First-principles data

Compound	Symmetry	System	Method	Remark	Result	experiment
orthorhombic C6H6O7	P212121	under 2 GPa	DD-r²SCANH	-	calculated lowest direct band-gap energy E_dir 8.725 eV	-
monoclinic Pb4Cd2TeSSe4	C2	-	evGW@r²SCAN	-	calculated lowest direct band-gap energy E_dir 1.041 eV	-
β-CuCNS	R3m	-3% biaxial strain in the (10-10) plane, other dimensions held	HSEsol	-	calculated lowest direct band-gap energy E_dir 3.252 eV	CuCNS (rhombohedral beta-CuCNS, R3m): smallest direct gap 3.84 eV (film, UV-vis absorption)
monoclinic C11H7N	P21	under 6 GPa	N12-SX	-	calculated lowest direct band-gap energy E_dir 3.172 eV	-
Ga7AlN8	Cm	at 6 GPa	mBJ	-	calculated lowest direct band-gap energy E_dir 3.475 eV	-
chalcopyrite AgAlS2	-	under biaxial strain of +2% in the (100) plane	SCAN	-	calculated lowest direct band-gap energy E_dir 2.398 eV	unstrained AgAlS2 (I-42d): band gap 3.13 eV (single crystal, room-temperature gap)
cubic Li2MoS4 (lithium molybdenum sulfide)	Fd-3m	-	B3PW91	-	calculated lowest direct band-gap energy E_dir 2.043 eV	-
rhombohedral Pb4SnSe3Te2	R3m	-	DFT (LDA)	-	calculated lowest direct band-gap energy E_dir 0.275 eV	-
Rb2SnH5F	I4mm	-	SCAN	-	calculated lowest direct band-gap energy E_dir 2.542 eV	-
tetragonal ordered Mg0.4Cd0.6Se	I-4m2	-	BLYP	-	calculated lowest direct band-gap energy E_dir 1.177 eV	-
orthorhombic C2H4S2	Pna21	under +0.75% shear between [010] and [100]	HSE06+D3	doubtful: the cell may not be fully relaxed	calculated lowest direct band-gap energy E_dir 3.283 eV; E(ε) − E(0) 0.103 meV per atom	-
hexagonal W2MoSe6 (tungsten molybdenum selenide)	P-6m2	under 1.5 GPa	DD-RSH-CAM	-	calculated lowest direct band-gap energy E_dir 1.795 eV	-
BaCu4Se3	Cmcm	-	hybrid DFT (HSE06)	-	calculated lowest direct band-gap energy E_dir 0.935 eV	-
tetragonal CsNa2BiSe4 (cesium sodium bismuth selenide)	I-42m	-	WC	-	calculated lowest direct band-gap energy E_dir 0.675 eV	-
rhombohedral Cs3RhCl6 (cesium rhodium chloride)	R-3	-	hybrid DFT (HSE06)	-	calculated lowest direct band-gap energy E_dir 3.683 eV	-
tetragonal ordered Cd0.5Hg0.5Se	P-4m2	-	DFT (r2SCAN)	doubtful: the gap is so narrow that the bands may be crossed or inverted	calculated lowest direct band-gap energy E_dir 0.107 eV	-
monoclinic MgCuGaTe3 (magnesium copper gallium telluride)	Cm	same cell size and shape as MgCuInTe3	WC	-	calculated lowest direct band-gap energy E_dir 0.162 eV	-
monoclinic MgZnBiSbN4	Pc	under biaxial strain of -1% in the (001) plane	DSH	-	calculated lowest direct band-gap energy E_dir 2.311 eV; median optical excitation energy 5.623 eV	-
rhombohedral Li7SbO6	R3	-	PBE0	-	calculated lowest direct band-gap energy E_dir 6.465 eV	-
monoclinic KHF2	C2/m	same cell size and shape as TlHF2	LC-ωPBE	-	calculated lowest direct band-gap energy E_dir 13.72 eV	-
tetragonal CaSbNO2	I4/mcm	-	hybrid DFT (HSE06)	-	calculated lowest direct band-gap energy E_dir 0.914 eV	-
portlandite CaH2O2	-	-	HISS	-	calculated lowest direct band-gap energy E_dir 7.124 eV	-
orthorhombic Ca3SiO	Imma	under biaxial strain of -1.5% in the (010) plane	HSE03	-	calculated lowest direct band-gap energy E_dir 0.324 eV	unstrained Ca3SiO (Imma): band gap 0.87 eV (powder, diffuse reflectance)
cubic Ca6HfS8 (calcium hafnium sulfide)	Fm-3m	+3% axial strain along [111] at fixed cross-section	hybrid DFT (HSE06)	-	calculated lowest direct band-gap energy E_dir 3.303 eV; hole effective mass (harmonic mean over directions) 0.679 m_e; E(ε) − E(0) 5.917 meV per atom; applied uniaxial stress (σ > 0 for tension) 2.751 GPa	-